Simulation summary

Within HSE06, the N(O)-Si(Ga) associate in IGZO in P2/m (with its cations ordered, in its lowest form at each charge) (remark: not checked against measurements) is found to have an algebraically smallest eigenvalue of Pij, the elastic dipole tensor, in the +2 charge state with EF at the valence-band edge (positive if the crystal expands) of -3.2 eV, an intermediate principal value of the elastic dipole tensor (positive = expansive) for charge state +2, Fermi level at the VBM of 3.0 eV and an elastic dipole tensor, max. principal value (q = +2, EF at VBM, > 0 for expansion) of 11.2 eV. Within rev-vdW-DF2, the reaction Al(hfac)* → Al* + hfac* on Rh(111) (hfac: hexafluoroacetylacetonate) (remark: this method puts whole depositions too far uphill) is found to have a ΔrE for separately adsorbed species of 1.20 eV. Within TASK, missing O atom with 2 H atoms added, near the boundary of monoclinic HfO2(001) on amorphous SiO2 (0.5 Å into the monoclinic HfO2 from interface 2) (remark: one site in one model; a metastable level in HSE06; a nearby site is lower; a lower state of another sort isn't counted; the same calculation in HSE06 missed its lab check) is found to have a trap level Et(+2/+1) above EV of monoclinic HfO2 of 3.79 eV. SiI2 adsorbate on Mo3Si(110), Si-terminated was studied in rev-vdW-DF2 (remark: this method missed its lab check; some starts fell apart, so it may be short-lived), where its adsorption energy, with more negative values meaning stronger binding equals -2.97 eV and its ΔE_form with HI, SiH4 and H2 gases as the energy reference equals -3.05 eV. The As(Si)-F(O) associate in quartz (silica) in P3221 (charge +1, spin 1/2, about C1 symmetry, nucleus: As with 3 O at 1.69 to 1.72 Å, part of the defect and with the most spin) was studied in PBEsol on HSE06 geometries (remark: this charge is never the stable one), where its eQV_zz/h at the ⁷⁵As nucleus equals -39.8 MHz and its Voronoi spin population of the atom equals 0.360 electrons. Within r2SCAN, BaSn5 in P6/mmm is found to have an a-axis length of 5.400 Å and a lattice parameter c of 7.232 Å. Experiment gives it a = 5.368, c = 7.097 Å (hexagonal, AlB2-derived variant, 300 K, powder x-ray diffraction with Si internal standard). Within r²SCAN with HSE06 band edges, the point defect As(i) in silicon carbodiimide nitride in Aea2 (remark: a lower state may be missing; an unsure finite-size correction; the carriers may be the host's own; a charge may not be stable; the host's gap may be too narrow) is found to have a (-2/-3) CTL above the VBM of 5.04 eV and a (-2/-3) CTL below the CBM of 0.74 eV. Within r²SCAN+rVV10, a C atom (bonded to 3 H and O; one of 4 alike) of gaseous tetramethoxotitanium (Ti(OMe)4) (isolated molecule) is found to have a minimum C–H bond length of 1.09 Å, a longest C–H bond length of 1.10 Å and a bond length d(C-O) of 1.40 Å. Within PBEsol + non-self-consistent spin-orbit coupling on rescaled r²SCAN geometries, a free-standing 1.77 nm thick (001) film of NbAs in I41md (12 atomic layers, unlike faces with the top one Nb-terminated, with 8.3 H atoms/nm² adsorbed in an ordered layer on the top face, 300 K, current along the more conductive in-plane <100> axis) (remark: not checked against measurements; functionals differ widely on its moments) is found to have a ballistic conductance per unit width at E − EF = -0.2 eV of 9.97 G₀/nm, a ballistic conductance per unit width at E − EF = -0.1 eV of 10.0 G₀/nm, a ballistic conductance per unit width at E − EF = +0.1 eV of 5.43 G₀/nm and a ballistic conductance per unit width at E − EF = +0.2 eV of 3.61 G₀/nm. Within r²SCAN+rVV10, one Si atom on free-standing monolayer h-BN with a single N vacancy (the relaxed defect's two sides differ, and one is called the upper, where it lands from above) is found to have a height above the sheet's mid-plane of 1.38 Å, a QTAIM charge of Si of 1.51 e, a magnetic moment in the PAW sphere of Si of 0.28 μB, a distance from the guest Si to the nearest B atom in the sheet of 1.95 Å, a max. atomic displacement (sheet) of 1.27 Å and a net spin moment of 1 μ_B. Within HSE06, B on N's site beside a vacancy of N in free-standing monolayer h-BN (remark: such values missed their lab check) is found to have a (+1/0) CTL above the VBM of 1.22 eV, a CTL (+1/0) w.r.t. vacuum of -5.35 eV, an acceptor ionization energy (0/-1) of 4.02 eV and a CTL (0/-1) w.r.t. vacuum of -2.55 eV. Within r2SCAN, an O atom (neighbours Ga at 1.80 Å (which has 3 O), Zn at 1.92 Å (4 O), Ga at 1.95 Å (5 O); 2.48 Å from the defect) at an O vacancy (charge +1; the missing O was bonded to 2 In, 1 Ga and 1 Zn; nearest metals In at 1.7 Å, Ga at 1.8 Å, Zn at 2.6 Å, In at 2.6 Å and Ga at 3.7 Å) in amorphous In-Ga-Zn oxide (In:Ga:Zn = 1:3:2) (remark: not checked against measurements; a learned potential made the glass; this form is never the stable one in HSE06) is found to have a contact hyperfine parameter for O-17 of -20.3 MHz, a ¹⁷O hyperfine tensor eigenvalue closest to zero of -7.0 MHz, an intermediate-magnitude principal value of the ¹⁷O hyperfine tensor of -7.4 MHz and a principal ¹⁷O HFCC (largest in magnitude) of -46.4 MHz.